Computed values

Task: estimate the r2SCAN meta-GGA result for LiNb3O6 in Immm.
Answer: density 5.43 g/cm3, energy above the convex hull of competing phases 19 meV/atom, crystal binding energy relative to isolated atoms 6.49 eV per atom and Fermi-level density of states 0.08 per eV per atom

Task: estimate the r2SCAN meta-GGA result for BaZn3V2O8(OH)2 in R-3m.
Answer: magnetic moment 0.0 μB per atom

Task: estimate the r2SCAN meta-GGA result for B2 YbIn.
Answer: magnetic moment 0.0 μB per atom

Q: What does HSE06 hybrid DFT give for tetragonal La3AuO4 in P4/mmm?
A: The calculated smallest valence-to-conduction band separation at the same k-point is 2.20 eV and the density is 6.95 g/cm3.

Task: estimate the r2SCAN+rVV10 result for Mn3CrWN5 in P21.
Answer: formation energy -0.6 eV per atom

Q: What does PBEsol+DMFT at 600 K give for β-NaFeO2?
A: The proportion of states on the magnetic ions at that gap's poorer edge is 47 %.

Task: estimate the DFT (PBEsol) result for LiNbO3-type MnTiO3.
Answer: formation energy -2.4 eV per atom
When MnTiO3 (hexagonal, R-3) is measured, the formation enthalpy is -1359 kJ/mol, or -2.817 eV/atom (298 K).

Task: estimate the DFT (PBE) result for monoclinic Ag3Hf2F14 in C2/m.
Answer: density 5.22 g/cm3, energy above the convex hull of competing phases 0 meV/atom and crystal binding energy relative to isolated atoms 4.42 eV per atom

Q: What does r2SCAN+rVV10 give for UO2Br in Cmcm?
A: The volume per atom is 21 Å³/atom.
Experiment gives UO2Br (Cmcm) a volume of 20.63 Å³/atom (diffraction).

Task: estimate the r2SCAN+rVV10 result for Al3SbSe4 in C2/m.
Answer: volume per atom 27 Å³/atom

Task: estimate the r2SCAN meta-GGA result for BiCuMo2O8 in I-4.
Answer: density 6.54 g/cm3, energy above the convex hull of competing phases 39 meV/atom and crystal binding energy relative to isolated atoms 5.07 eV per atom

Task: estimate the DD-r2SCANH with spin-orbit coupling result for trigonal Ba8Hf3Nb4O24 in P-3m1.
Answer: calculated band gap Eg 5.5 eV

Task: estimate the r2SCAN+U result for triclinic Cs3NiO2(O2)2 in P-1.
Answer: volume per atom 23 Å³/atom

Task: estimate the r2SCAN+rVV10 result for tetragonal NaRh2GaP in I4mm.
Answer: volume per atom 16 Å³/atom

Q: What does r2SCAN+rVV10 give for rhombohedral Li5MgSnSb in R3m?
A: The formation energy is -0.6 eV per atom.

Task: estimate the HSE06 hybrid DFT result for rhombohedral Ca2TeCl2 in R-3m.
Answer: calculated smallest valence-to-conduction band separation at the same k-point 3.84 eV

Q: What does r2SCAN+rVV10 give for monoclinic Lu3YTe6 in C2/m?
A: The magnetic moment is 0.0 μB per atom.

Q: What does r2SCAN meta-GGA give for cubic RbKTc2Cl6 in Fm-3m?
A: The highest magnetic moment on any atom is 3.87 Bohr magnetons and the μ_0M_s is 0.40 T.

Task: estimate the r2SCAN meta-GGA result for rhombohedral Sr2Cd17 in R-3m.
Answer: magnetic moment 0.0 μB per atom

Q: What does r2SCAN meta-GGA give for Be3Al2Si5C8 in P3m1 (no spin)?
A: The formation energy is -0.2 eV per atom.

Task: estimate the r2SCAN meta-GGA result for tetragonal CsSnI2Cl in P4/mmm.
Answer: volume per atom 43 Å³/atom

Q: What does HSE06 hybrid DFT give for Ca3O(OH)4 in P-3m1?
A: The calculated band gap Eg is 5.6 eV.

Q: What does r2SCAN+rVV10 give for orthorhombic K2HgSe2 in Ibam (no spin)?
A: The volume per atom is 32 Å³/atom.

Task: estimate the r2SCAN+D4 result for triclinic Hg9O8F2 in P-1 (no spin).
Answer: formation energy -0.6 eV per atom